Calculated properties

At the r²SCAN level, stannite CCdTS in I-42m (+1.2% (001) biaxial strain) shows a strain normal to the (001) plane of -1.624 %. At the PBEsol level, GaAl3O6 in Cm (remark: doubtful: it includes the strain energy of another functional's geometry) shows a formation energy of -2.80 eV per atom. At the LDA level, MnMgCl2Br2 in C2/m (remark: doubtful) shows a mean electron effective mass of 1.32 electron masses. At the PET-OMat-S (machine-learned potential) level, Fe2 La1 O6 Pb1 in R32 shows a bulk modulus of 137 GPa. At the PET-MAD-S 1.6 (machine-learned potential) level, gallium(II) sulfide in Fm-3m (remark: doubtful: it includes the strain energy of another functional's geometry) shows an energy relative to the R-3m structure of 330.2 meV/atom. In experiments on BaTiO3 (Amm2), the volume is 12.87 Å³/atom (diffraction). At the SevenNet-0 (machine-learned potential) level, BaTiO3 in Amm2 shows a volume of 13.6 Å³ per atom. At the PW91 level, silicon dioxide in P6222 (-3.6% [1-100] uniaxial strain, lateral dimensions fixed) (remark: doubtful) shows a hole mass (harmonic mean over directions) of 2.429 m_e. At the PET-OMAD-S (machine-learned potential) level, As1 Nb3 P2 in Cm (Cm chemical order, 50% hetero-pairs) shows a lowest optical phonon at the zone centre (negative if imaginary) of 111.4 cm⁻¹.